According to LAK, CsCaBr<sub>3</sub> in No. 194 has a volume of 37.2 Å3/atom. According to DFT (PBEsol), ordered Ta<sub>0.2</sub>Nb<sub>0.8</sub>N in No. 38 has a volume of 10.6 Å3/atom. Experiment gives unstrained Ga2O3 (C2/m) a volume of 10.44 Å³/atom (273 K, diffraction). At the GFN1-xTB (tight binding) level, α-Ga2O3 in R-3c (+1.2% uniaxial strain along [0001]) shows a volume of 10.5 Å3/atom. According to DFT (PBE), β-Sn<sub>3</sub>N<sub>4</sub> (remark: doubtful) has a volume of 17.2 Å3/atom. According to PET-MAD-S 1.6 (machine-learned potential), ordered Cs<sub>0.5</sub>K<sub>1.5</sub>Se<sub>3</sub> in No. 8 has a volume of 33.1 Å3/atom. At the DFT-LDA level, Pb<sub>2</sub>OF<sub>5</sub> in No. 12 shows a volume of 15.1 Å3/atom. According to r2SCAN meta-GGA, GeSc2S2Te2 in Imm2 (remark: doubtful: it relaxed to a cell whose proportions differ from the given one's by over 8%) has a volume of 25.2 Å3/atom. Experimentally, KYS2 (R-3m) has a volume of 25.54 Å³/atom (293 K, diffraction). According to DFT (PBE), KYS<sub>2</sub> in No. 166 has a volume of 26.2 Å3/atom.